Computed values

Compound, Space group, System, Theory, Remark, Result, expt.
Cs4RbCuSb2, R-3m, "(11-20) surface, 12.7 Å film", PET-OMAD-S (machine-learned potential), -, γ_surf 0.17 J/m², -
wolframite-type nickel molybdate, P2/c, "Be_{Ni}, 1 in 4", r²SCAN+rVV10, not the ground state, calculated maximum gap around the Fermi energy 1.601 eV; calculated E_LUMO − E_HOMO 1.601 eV, "undoped NiMoO4 (P2/c): band gap 1.7 eV (polycrystal, 295 K, optical reflectance edge)"
hP12-WB2, P63/mmc, "Y substituting for W, 6.25% Y", HISS, -, density of electronic states g(E) within roughly 0.4 eV on either side of the Fermi level 0.204 states/eV per atom, -
Ta2NbFe9, R-3m, "Va_{Fe}^{0} (site 2 of 3), 36-atom cell, from the pure elements", BEEF-vdW, doubtful: it includes the strain energy of another functional's geometry, ΔEf 2.02 eV, -
InGa2Al3P6, R3, -, DFT-PBEsol, -, calculated band gap 1.44 eV, -
YbFeGe, C2/m, -, HISS, -, magnetic moment per atom 0.85 μB per atom, -
YCo4Ni8, C2/m, "Va_{Ni}^{0} (10-fold site), 26-atom cell", DFT-r2SCAN, -, density of electronic states g(E) within roughly 0.4 eV on either side of the Fermi level 0.939 states/eV per atom; spin polarization near EF -66.17 %; total magnetization of the cell 22.05 μB; largest atomic spin magnetic moment 1.798 μB, -
LaNiO6At, P312, -, r²SCAN+rVV10, -, calculated maximum gap around the Fermi energy 0.681 eV; calculated E_LUMO − E_HOMO 0.417 eV, -